crystal, symmetry, case, method, remark, result, observed
Ba3Mn2O8 (barium hypomanganate), "R-3m, No. 166", -, DFT-r2SCAN, -, net magnetic moment 0.3 μB per atom, -
Sc3HfCu2, "P4/mmm, No. 123", -, PET-OMat-S (machine-learned potential), -, lowest optical phonon at the zone centre (negative if imaginary) 77.47 cm⁻¹, -
Sc5AgS8, "F-43m, No. 216", -, optB86b-vdW, -, calculated band gap 1.4 eV, -
anatase TiO2, I41/amd, +2% biaxial strain in the (100) plane, DFT-r2SCAN, -, calculated smallest direct gap 2.850 eV, "unstrained TiO2 (anatase, I41/amd): smallest direct gap = 3.98 eV (experiment quoted from earlier work)"
ordered Mg0.25Zn0.75O, "R3m, No. 160", -, DFT (LDA), -, calculated band gap 1.0 eV, "Mg0.25Zn0.75O (alloy, wurtzite, P63mc): band gap = 3.8 eV (film, 300 K, optical absorption)"
CaAu2O4, "I41/a, No. 88", -, PBEsol+D3, -, calculated band gap 1.6 eV, -
CuAlSTe, "Cc, No. 9", +3% biaxial strain parallel to (001), DFT-r2SCAN, -, lattice constant a 8.241 Å; lattice constant b 8.241 Å; lattice constant c 6.738 Å; density 4.519 g/cm³; mean distance to the nearest neighbour 2.390 Å; shortest distance from Te to its first shell of neighbours 2.618 Å, -
Mg2PN3, "Cmc21, No. 36", -1% biaxial strain parallel to (100), DFT-PBEsol, -, volume 11 Å³ per atom, unstrained Mg2PN3 (Cmc21): volume = 10.87 Å³/atom (diffraction)
ZnSc2O4, "Fd-3m, No. 227", -, DFT-HSE06, -, calculated band gap 4.9 eV, -
Au8Sn, "I4/mmm, No. 139", -, DFT-r2SCAN, doubtful, density of states within about 0.2 eV of the Fermi level 0.268 states/eV per atom, -
Na3CrH6, "R-3, No. 148", -, PBEsol+SOC, -, mean electron effective mass 0.97 electron masses, -
Au4In2Sn3BiSb2, "I-42m, No. 121", -, PET-MAD-S 1.6 (machine-learned potential), -, highest zone-centre vibration of the computed cell 142.3 cm⁻¹; energy of mixing from Au2InSn2Sb and Au2InBi2Sb in the P-4m2 structure -4.096 meV/atom, -